Calculated properties

CrVO5 [#9]
functional: r2SCAN+U
volume per atom: 14 Å^3/atom

Cs3LiPb4 [Cmcm]
functional: r2SCAN meta-GGA
volume per atom: 48 Å^3/atom

La2Nb2N5Cl [#44]
functional: r2SCANh
volume per atom: 15 Å^3/atom

BaPtF6 [#148]
functional: DFT (PBE)
volume per atom: 15 Å^3/atom

BaMnSi [#99]
functional: r2SCAN meta-GGA
volume per atom: 28 Å^3/atom

AgF3 [R-3c]
functional: r2SCAN meta-GGA
volume per atom: 15 Å^3/atom

Sm2(OH)3F3 [Pm]
functional: vdW-DF-cx
volume per atom: 11 Å^3/atom

Ba3Zr2S7 [I4/mmm]
functional: r2SCAN+rVV10
volume per atom: 27 Å^3/atom
lab value: volume 26.55 Å³/atom (295 K, diffraction)

LiWS2 [#2]
functional: r2SCAN meta-GGA
volume per atom: 16 Å^3/atom

Co2VO4 [Imma]
functional: r2SCAN+U
volume per atom: 11 Å^3/atom

RbLiCu2S3 [#40]
functional: r2SCAN meta-GGA
volume per atom: 20 Å^3/atom

beta-Tl3VO4
functional: DFT (PBE)
volume per atom: 21 Å^3/atom